According to HSE06 hybrid DFT, MgGa2O4 (space group P2/c) has a volume per atom of 10.1 Å^3/atom. According to DFT (PBEsol), the orthorhombic RhPdZnBi(010) surface (space group Cmcm, #63) has a work function φ of 4.07 eV. At the r2SCAN meta-GGA level, the orthorhombic Pt3Ga2Si4(101) surface (space group Pmmn, #59) shows a surface formation energy of 1.01 J m⁻². According to r2SCAN meta-GGA, hexagonal LuNb4O8 (space group P-6m2, #187) has a mass density of 6.64 g/cm3, an energy relative to competing phases of 67 meV per atom, an atomisation energy per atom of 6.90 eV per atom and a Fermi-level density of states of 0.16 per eV per atom. At the r2SCAN meta-GGA level, orthorhombic SrRuO3 shows a G of 66 GPa and a Young's modulus of 168 GPa. Experiment gives SrRuO3 (Pnma) a shear modulus of 60.1 GPa (sound velocities) and a Young's modulus of 161 GPa (sound velocities). According to r2SCAN meta-GGA, rhombohedral HfTaB2C (space group R-3m, #166) has a G of 234 GPa and a Young's modulus of 552 GPa. At the r2SCAN meta-GGA level, Hf4Ti3In2PbB6N2 (space group P3m1) shows a mass density of 9.65 g/cm3, an energy relative to competing phases of 49 meV per atom, an atomisation energy per atom of 6.23 eV per atom and a Fermi-level density of states of 0.29 per eV per atom. According to the study of a defect in DD-RSH-CAM (with r2SCAN+rVV10's lattice and size correction), interstitial H in Be2GaAlSbAsTe2 (space group R3m) has a H⁺ interstitial formation energy for EF at the top of the valence band (DD-RSH-CAM, chemical potential set by H2 gas) of 1.54 eV. At the r2SCAN meta-GGA level, the orthorhombic HfZnSi(013) surface (space group Pnma, #62) shows a work function φ of 4.20 eV. At the r2SCAN meta-GGA level, trigonal Li2MgHfZrN4 (space group P3m1, #156) shows a formation energy per atom of -1.39 eV per atom. According to r2SCAN meta-GGA, the rhombohedral CaYHf8C3N7(0001) surface (space group R3m, #160) (remark: on the second side of (0001), N next to Ca, H to N) has a r2SCAN energy of NH3 fragments coadsorbed on neighboring sites of -1.60 eV. At the r2SCAN+rVV10 level, rhombohedral CsSc4B6O2 (space group R-3m, #166) shows a magnetization M of 0.00 μ_B/atom. According to r2SCAN meta-GGA, the orthorhombic Ti2TaO2N(011) surface (space group Pmm2, #25) has a surface formation energy of 2.11 J m⁻². At the r2SCAN meta-GGA level, the orthorhombic YBiTeO6(010) surface (space group P2_12_12_1, #19) shows a surface formation energy of 0.65 J m⁻². At the r2SCAN meta-GGA level, tetragonal Mn16CoNi3Bi8 (space group P422, #89) shows a Wulff-averaged surface energy of 0.69 J m⁻², a fraction of the Wulff shape covered by the predominant {hkl} family of 67 %, a degree of flatness of the equilibrium particle shape of 1, an equilibrium crystal shape (ECS) elongation of 1.46, a sphericity of the Wulff shape of 0.85 and a formation energy ΔEf for a 5 nm crystallite of 0.034 eV per atom. At the r2SCAN meta-GGA level, trigonal Ca2C3H3IBr3 (space group P-3, #147) shows a formation energy per atom of -1.15 eV per atom. According to r2SCAN+rVV10, orthorhombic BaB2C5 (space group Amm2, #38) has a mass density of 3.41 g/cm3, an energy relative to competing phases of 34 meV per atom, an atomisation energy per atom of 6.91 eV per atom and a Fermi-level density of states of 0.02 per eV per atom. At the r2SCAN meta-GGA level, orthorhombic MgRhIr2O8 (space group Immm, #71) shows a G of 95 GPa and a Young's modulus of 250 GPa. At the r2SCAN+rVV10 level, the tetragonal Sc20O19(001) surface (space group I4/m, #87) shows a surface formation energy of 1.34 J m⁻². According to r2SCAN+U, a neutral O vacancy defect in monoclinic Cs8Cr3TeO16 (space group Pm, #6) (oxygen chemical potential at its upper limit) has an energy of formation of 1.31 eV. At the r2SCAN meta-GGA level, GeSi (space group P-3m1) shows a mass density of 3.91 g/cm3, an energy relative to competing phases of 27 meV per atom and an atomisation energy per atom of 4.25 eV per atom. At the r2SCAN meta-GGA level, rhombohedral Li6MgHf2Zr2N8 (space group R-3m, #166) shows a magnetization M of 0.00 μ_B/atom. At the r2SCAN+rVV10 level, the (121) surface of Ga2SeS (space group Pmn21) shows a surface formation energy of 0.68 J m⁻². According to r2SCAN+U, the trigonal K2NiTeO6(10-10) surface (space group P-3m1, #164) (NM calculation) has a surface formation energy of 0.22 J m⁻². At the r2SCAN meta-GGA level, cubic Mn6TiO8 (space group Fm-3m, #225) shows a mass density of 4.97 g/cm3, an energy relative to competing phases of 62 meV per atom and an atomisation energy per atom of 5.27 eV per atom. According to r2SCAN+rVV10, cubic Ca3SnS4 (space group I4_132, #214) has a volume per atom of 23.4 Å^3/atom. According to r2SCAN+rVV10, trigonal Ta2PdTe4 (space group P-3m1, #164) has a volume per atom of 24.3 Å^3/atom. At the r2SCAN+rVV10 level, SrSn2TeSe2 (space group P-3m1) shows an energy relative to competing phases of 60 meV per atom. According to r2SCAN meta-GGA, orthorhombic Lu6PdGe2Si8 (space group Pmm2, #25) has a volume per atom of 18.6 Å^3/atom. According to r2SCAN meta-GGA, Cu at infinite dilution in hexagonal Ta3Cr2Si3B (space group P6_3/mcm, #193) has a Cu solution enthalpy of 0.46 eV, an E_sol(Cu) at the solubility limit of 0.53 eV, a Cu impurity relaxation volume Ω_rel of 1.0 Å³ and an enthalpy of solution at saturation relative to that from the pure element of 0.07 eV. According to HSE06 hybrid DFT, tetragonal ordered Mg0.75Zn0.25O (space group I4/mmm, #139) has a calculated band gap of 4.42 eV. At the r2SCAN meta-GGA level, the tetragonal MnCo4Al5(130) surface (space group P4/m, #83) shows a work function φ of 4.65 eV.